Computed values

Q: What does DFT (PBEsol) give for WNb [Cmmm, #65]?
A: The lowest optical-branch frequency at the BZ center (negative for an imaginary mode) is 169.2 cm⁻¹.

Q: What does r2SCAN meta-GGA give for ordered Zr0.5Ti0.5N [P4/mmm, #123] (at p = 6 GPa) (remark: without LO-TO splitting)?
A: The highest optical phonon frequency at Γ is 587 cm⁻¹.

Task: estimate the DFT (PBEsol) result for AlLuO3 [R3m, #160].
Answer: formation energy -3.31 eV per atom

Task: estimate the DFT (PBEsol) result for In3GaSc2N6 [Cm, #8] (under biaxial strain of -2% in the (100) plane).
Answer: strain energy 10.20 meV per atom and average in-plane normal stress (+ tensile, − compressive) -7.251 GPa

Task: estimate the DFT (PBE) result for Ru2TaLi [Fm-3m, #225].
Answer: bulk elastic modulus 192 GPa

Task: estimate the DFT (PBEsol) result for ThSi [P63/mmc, #194] (uniaxial [0001] strain of -3%).
Answer: average transverse strain 0.481 %

Q: What does PBE+U give for YSe2VO8 [Aem2, #39]?
A: The maximum atom-resolved spin moment is 0.000 μB.

Task: estimate the DFT-LDA result for GeSiCSn [Pmm2, #25].
Answer: electronic density of states near the Fermi level (within about 0.2 eV) 0.296 states/eV per atom and average Fermi velocity 8.024 10⁵ m/s

Task: estimate the rigid-ion Morse (force field) result for TiZrSr2O6 [P4/mmm, #123] (at p = 15 GPa).
Answer: lowest optical-branch frequency at the BZ center (negative for an imaginary mode) -134.4 cm⁻¹

Task: estimate the DFT (PBE) result for VCoSi [F-43m] (+3% uniaxial strain along [001], other dimensions held) (remark: without LO-TO splitting).
Answer: highest optical phonon frequency at Γ 346 cm⁻¹

Experimentally, CdS (sphalerite, F-43m) at ambient pressure has a band gap of 2.4 eV.
Task: estimate the HSE06 hybrid DFT result for cubic CdS [F-43m, #216] (at p = 4 GPa).
Answer: computed minimum vertical band gap 2.331 eV

Q: What does DFT (PBE) give for ordered ZnS0.5Se0.5 [P-4m2, #115] (uniaxial [001] strain of +2.4%) (remark: without LO-TO splitting)?
A: The highest optical phonon frequency at Γ is 268 cm⁻¹.

Q: What does PET-OMAD-S (machine-learned potential) give for ordered Hg0.5Zn0.5 [P-6m2, #187] (remark: without LO-TO splitting)?
A: The highest optical phonon frequency at Γ is 165 cm⁻¹.

Task: estimate the GFN1-xTB (tight binding) result for ordered Sn0.25Si0.75C [Cm, #8].
Answer: lowest optical-branch frequency at the BZ center (negative for an imaginary mode) 134.2 cm⁻¹

Task: estimate the DFT (PBEsol) result for TiHfPb2O6 [P4/mmm, #123] (at p = 8 GPa).
Answer: V/N 12.4 Å³/atom

Task: estimate the PET-MAD-S 1.6 (machine-learned potential) result for GeBiSbSe4 [I-4m2, #119] (remark: without LO-TO splitting).
Answer: highest optical phonon frequency at Γ 144 cm⁻¹

Q: What does DFT (PBEsol) give for NiPtCoAl [Pmmm, #47]?
A: The net magnetic moment μ is 0.45 μB/atom.

Q: What does DFT (PBEsol) give for CsRbHfF6 [P3m1]?
A: The crystallographic density D_x is 5.138 g/cm³, the average nearest-neighbor distance ⟨d_NN⟩ is 2.219 Å, the unit-cell parameter a is 6.231 Å, the unit-cell edge length c is 4.911 Å and the mean bond length between the Hf site and its 6 nearest neighbours is 2.001 Å.

Task: estimate the DFT-LDA result for Zn3Pt2 [P63/mmc, #194] (at the lattice parameters of Pt2Sn3).
Answer: computed bandgap energy 0.00 eV

Task: estimate the SevenNet-l3i5 (machine-learned potential) result for Ni5PtPd2 [P4/mmm, #123].
Answer: lowest optical-branch frequency at the BZ center (negative for an imaginary mode) 84.39 cm⁻¹

Q: What does PET-OMat-S (machine-learned potential) give for PdCuNiSn [F-43m]?
A: The C11 is 128.1 GPa, the C12 is 150.0 GPa and the C44 is 57.65 GPa.

Q: What does DFT (PBEsol) give for CoPtCu4 [R-3m]?
A: The crystallographic density D_x is 9.792 g/cm³, the average nearest-neighbor distance ⟨d_NN⟩ is 2.354 Å, the unit-cell parameter a is 3.840 Å, the unit-cell edge length c is 20.25 Å and the mean bond length between the Pt site and its 8 nearest neighbours is 2.479 Å.

Task: estimate the DFT (PBE) result for Fe3Zr2Ge [P63/mmc, #194] (AFM, alternating (0001) planes).
Answer: net magnetic moment μ 0.00 μB/atom

Q: What does CHGNet 0.3.0 (machine-learned potential) give for GaIn3P2As2 [Amm2, #38]?
A: The V/N is 26.3 Å³/atom.

Q: What does DFT (PBE) give for FeTeS [Pmn21]?
A: The lowest optical-branch frequency at the BZ center (negative for an imaginary mode) is 123.2 cm⁻¹.

Q: What does DFT (PBEsol) give for cubic CoSe2 [Pa-3] (+2% uniaxial strain along [111], other dimensions held)?
A: The average nearest-neighbor distance ⟨d_NN⟩ is 2.380 Å, the minimum distance from Se to its nearest neighbors is 2.374 Å and the maximum first-shell bond length around selenium is 2.599 Å.

Experiment gives Ni6BSi2 (P-62m) a volume of 10.38 Å³/atom (diffraction).
Task: estimate the SevenNet-l3i5 (machine-learned potential) result for Ni6BSi2 [P-62m, #189].
Answer: V/N 10.3 Å³/atom

Q: What does DFT (PBEsol) give for W2MoO9 [Cmmm, #65] (+3% [001] uniaxial strain, lateral dimensions fixed)?
A: The computed bandgap energy is 0.21 eV.

Q: What does HSE06 hybrid DFT give for a free-standing 2D crystal of ordered GeAs0.5P0.5 (remark: doubtful)?
A: The ionization potential (IP) is 5.76 eV.

Q: What does revPBE give for ordered Si0.5Sn0.5 [F-43m, #216] (uniaxial [111] strain of +1%)?
A: The strain energy is 0.918 meV per atom and the σ_uniaxial (tensile > 0) is 1.022 GPa.

Q: What does PET-OMat-S (machine-learned potential) give for NbSc2CaO6 [R32, #155] (at p = 9 GPa)?
A: The V/N is 11.9 Å³/atom.

Task: estimate the PET-MAD-S 1.6 (machine-learned potential) result for ZnGePSb [Pmm2, #25].
Answer: lowest optical-branch frequency at the BZ center (negative for an imaginary mode) 74.42 cm⁻¹